With PET-MAD-S 1.6 (machine-learned potential), we obtain for Mg₃SSeTe (Cm) a V/N of 27.2 A^3/atom.

Calculations on GaTaO₄ (gallium tantalum oxide) (F-43m) with DFT (PBEsol) yield a V/N of 25.0 A^3/atom.

With DFT (PBEsol), we obtain for VIr₂Zn intermetallic (P4/mmm) ((001) in-plane biaxial strain of +2%) a V/N of 13.7 A^3/atom.

Calculations on W₂IrRu intermetallic (I4/mmm) with DFT-LDA yield a V/N of 14.5 A^3/atom.

With DFT-LDA, we obtain for ordered CsO₄I₀.₅Br₀.₅ (I-4m2) a V/N of 19.6 A^3/atom.

Calculations on MgSb₂F₈ (C2/m) with optB86b-vdW yield a V/N of 14.1 A^3/atom.

Calculations on CsKS (cesium potassium sulfide) (F-43m) with r2SCAN+D3(BJ) yield a V/N of 39.2 A^3/atom.

Calculations on C₃S₂ (Cmce) (at a pressure of 1 GPa) with HSE06+D3 yield a V/N of 20.4 A^3/atom.

With DFT-LDA, we obtain for ordered MoS₁.₇₅Te₀.₂₅ (R3m) a V/N of 18.1 A^3/atom.

Calculations on ordered SnS₁.₇₅Se₀.₂₅ (R3m) with PET-OMat-S (machine-learned potential) yield a V/N of 24.7 A^3/atom.

With DFT-LDA, we obtain for GaSbSe (Pm) a V/N of 28.0 A^3/atom.

Calculations on ZrSn₂Ga intermetallic (I4/mmm) with HSEsol yield a V/N of 20.8 A^3/atom.

With GFN1-xTB (tight binding), we obtain for cubic BAs (uniaxial strain ∥ [001]: +1%) a V/N of 13.1 A^3/atom. In experiments on unstrained BAs (F-43m), the volume is 13.63 Å³/atom (diffraction).

With r2SCAN meta-GGA, we obtain for Ac2NOCl (I-4m2) a V/N of 24.2 A^3/atom.

Calculations on SrGe₂Se₃ (P-3m1) with M06-SX yield a V/N of 25.4 A^3/atom.

With DFT (PBEsol), we obtain for KMgSb (potassium magnesium antimonide) (P4/nmm) a V/N of 31.3 A^3/atom. Experiment gives it a volume of 31.65 Å³/atom (diffraction).

With PET-OMat-S (machine-learned potential), we obtain for super-Cmcm InSb (uniaxial strain ∥ [100]: -1.2%) a V/N of 29.1 A^3/atom. In the lab, unstrained InSb (F-43m) shows a volume of 33.85 Å³/atom (diffraction).

With HSE06 hybrid DFT, we obtain for FeHfSb₂ (iron hafnium antimonide) (P-3m1) a V/N of 20.7 A^3/atom.

With DFT-LDA, we obtain for MnAsSe₄ (P-1) a V/N of 20.7 A^3/atom.

Calculations on Ir4In4AlB (C2/m) with N12 yield a V/N of 16.5 A^3/atom.

With HISS+SOC, we obtain for CdPbO3 (R-3) a V/N of 13.6 A^3/atom.

Calculations on ordered BeCd₀.₅Zn₀.₅Te₂ (P3m1) with HSE06 hybrid DFT yield a V/N of 27.0 A^3/atom.

Calculations on In₆As₅Sb (Pmm2) with r2SCAN meta-GGA yield a V/N of 29.6 A^3/atom.

Calculations on PdS (P42/mmc) with r2SCAN meta-GGA yield a V/N of 18.8 A^3/atom. Experiment gives PdS (P42/m) a volume of 17.07 Å³/atom (diffraction).

Calculations on SnGe₄Si (Imm2) (at a pressure of 4.5 GPa) with r2SCAN meta-GGA yield a V/N of 22.9 A^3/atom.

Calculations on InMg₂KSe₂S₂ (Fmm2) with DFT-LDA yield a V/N of 26.0 A^3/atom.

With DFT (PBEsol), we obtain for In2Al4P3As3 (P3m1) (+2% biaxial strain in the (0001) plane) a V/N of 23.9 A^3/atom.

Calculations on Ta₂Au₃ intermetallic (P4/nmm) with vdW-DF2 yield a V/N of 19.3 A^3/atom.

Calculations on In₄HgSb₄Se (R3m) with HISS yield a V/N of 33.4 A^3/atom.

Calculations on CsBaBr₃ (cesium barium bromide) (Pnma) with r2SCAN+rVV10+SOC yield a V/N of 40.0 A^3/atom.

With DFT (PBEsol), we obtain for InPd intermetallic (P6₃/mmc) a V/N of 19.8 A^3/atom.

Calculations on ordered InP₀.₇₅As₀.₂₅ (R-3m) with MACE-MPA-0 (machine-learned potential) yield a V/N of 21.7 A^3/atom.